Calculated properties

Q: What does B3LYP give for BaIrO3 (barium iridate) in Pm-3m, No. 221?
A: The net magnetization is 0.00 μB/atom.
As measured, BaIrO3 (9-layer polytype, C2/m) has a saturation moment per atom of 0.006 μB (5 K, magnetisation).

Q: What does DFT-LDA give for fct iron platinum?
A: The volume per atom is 12.9 Å3/atom.
Experimentally, FePt (P4/mmm) has a volume of 13.80 Å³/atom (diffraction).

Task: estimate the G₀W₀@r2SCAN, plus r2SCAN's shift by spin-orbit coupling result for Rb2TeI6 (rubidium hexaiodotellurate) in Fm-3m, No. 225 (at the r2SCAN+rVV10 geometry).
Answer: theoretical bandgap energy 1.92 eV
Experiment gives Rb2TeI6 (P4/mnc) an optical gap of 1.43 eV (optical).

Task: estimate the PBE0 result for GdPd3 in Pm-3m, No. 221.
Answer: unit-cell parameter a 4.123 Å
Measurements on it find a = 4.08 Å (diffraction).

Q: What does r2SCAN+rVV10, corrected for spin-orbit coupling give for ScSI in Pmmn, No. 59?
A: The theoretical min. direct gap is 1.89 eV.

Task: estimate the PBE+D3 result for A15 V3Si in Pm-3n.
Answer: ΔE_f -0.52 eV per atom
In experiments on V3Si (Pm-3n), the formation enthalpy is -150.7 kJ/mol (cubic).

Q: What does rev-vdW-DF2 give for CaAlSiN3 in Cc?
A: The volume per atom is 11.8 Å3/atom.

Task: estimate the vdW-DF-cx result for orthorhombic strontium hafnate in Pnma, No. 62.
Answer: volume per atom 13.6 Å3/atom

Task: estimate the rVV10 result for scheelite-type lead tungstate.
Answer: ΔE_f -2.12 eV per atom
Experiment gives PbWO4 (I41/a) a formation enthalpy of -1121 kJ/mol (tetragonal).

Q: What does HSE06+D3 give for palmierite-type strontium phosphate?
A: The theoretical bandgap energy is 7.66 eV.

Q: What does PBE+D3 give for C40 niobium disilicide?
A: The ΔE_f is -0.68 eV per atom.
Experiment gives NbSi2 (P6222) a formation enthalpy of -138.1 kJ/mol (hexagonal, 298 K).

Q: What does MS2 give for CsBiGeS4 in P21/c, No. 14?
A: The ΔE_f is -0.74 eV per atom.